First-principles data

Task: estimate the DFT-LDA result for NbS (P-6m2).
Answer: density of states within about 0.2 eV of the Fermi energy 0.625 states/eV per atom and Fermi-surface average of vF 5.629 10⁵ m/s

Task: estimate the r2SCAN meta-GGA result for Ni3Si (Pm-3m) (at 5 GPa).
Answer: volume per atom 10.2 Å^3/atom

Task: estimate the SevenNet-0 (machine-learned potential) result for Li₃In₂ (P-3m1, no. 164).
Answer: enthalpy of formation -0.20 eV per atom
As measured, Li3In2 (R-3m) has a formation enthalpy of -130.5 kJ/mol (298 K, solution calorimetry in liquid tin).

Task: estimate the HSE06@PBE result for In₂GaAlN₄ (Pm, no. 6) (+2% uniaxial strain along [001], other dimensions held).
Answer: theoretical lowest direct bandgap 1.631 eV

Task: estimate the SevenNet-0 (machine-learned potential) result for Cs₂Cd₂I₃Br₃ (R-3m, no. 166).
Answer: bulk modulus B 23 GPa

Q: What does PBE+D3(BJ) give for CdI2-type hafnium diselenide?
A: The volume per atom is 24.2 Å^3/atom.

Q: What does rSCAN give for Cd2SSe (R3m)?
A: The directional harmonic mean hole mass ⟨1/mh*⟩⁻¹ is 0.281 m_e.

Q: What does rigid-ion Morse (force field) give for ZrTiO₄ (zirconium titanate) (Cmmm, no. 65) (+2.4% biaxial strain in the (001) plane)?
A: The volume per atom is 12.0 Å^3/atom.